| compound | space group | system | functional | remark | atomic volume [Å³/atom] | observed |
|---|---|---|---|---|---|---|
| HfPdAgSi2 | I-4m2 | - | LAK | - | 16.7 | - |
| Ag3As | Pm-3m | - | PET-OMAD-S (machine-learned potential) | - | 29.5 | - |
| ordered Zr0.5Ti0.5Zn5 | C2/m | - | PBEsol | - | 14.8 | - |
| Ca8LiPd3 | P422 | - | HSE06 | - | 29.8 | - |
| TiMo2NbC4 | Pmm2 | - | r2SCAN+SOC | - | 10.5 | - |
| CaCu4In | F-43m | -0.75% uniaxial strain along [001] | HSE06 | - | 16.1 | - |
| Ir2PdPtO8 | Immm | - | MACE-MPA-0 (machine-learned potential) | - | 11.2 | - |
| ordered VW0.5Mo0.5 | Fm-3m | P = 3 GPa | PET-MAD-S 1.6 (machine-learned potential) | - | 14.3 | - |
| K3F2Cl | P-3m1 | - | r2SCAN | - | 22.3 | - |
| Zn3Sc2O6 | R3m | - | PBEsol | - | 12.0 | - |
| Sn2SiS2Se4 | P3m1 | P = 1 GPa | HSE06+D3 | - | 22.8 | - |
| Sr2Nb2O7 | C2/m | - | r2SCAN | - | 17.8 | Sr2Nb2O7 (Cmc21): volume 13.58 Å³/atom (diffraction) |
| VNbP2 | P-3m1 | - | PET-OMat-S (machine-learned potential) | - | 14.8 | - |
| ZnPbSn2P3Sb | P1 | +0.5% biaxial strain in the (100) plane | GAM | - | 29.4 | - |
| Nb2Al | Fmmm | - | N12 | - | 16.9 | - |
| YBiV2O8 | I-4m2 | - | PBEsol | - | 13.7 | - |
| NbPt6Sn | P4/mmm | - | optB88-vdW | - | 16.5 | - |
| NbTi3Si4 | Pmm2 | - | PBEsol | - | 14.8 | - |
| Rb2NaAsBr2Cl4 | I4/mmm | - | r2SCAN+rVV10 | - | 28.9 | - |
| Bi3GaO | Pm-3m | - | rMS-RPBEl | - | 24.4 | - |
| LaCoNiAs2 | I-4m2 | - | rMS-RPBEl | doubtful: it relaxed to a cell whose proportions differ from the given one's by over 8% | 17.4 | - |
| hexagonal TaB2 | - | - | PBEsol | - | 9.0 | volume 8.93 Å³/atom (diffraction) |
| ScAu2Sb | I4/mmm | - | PBEsol | - | 19.3 | - |
| CTi2 | P-3m1 | - | r2SCAN | - | 13.3 | - |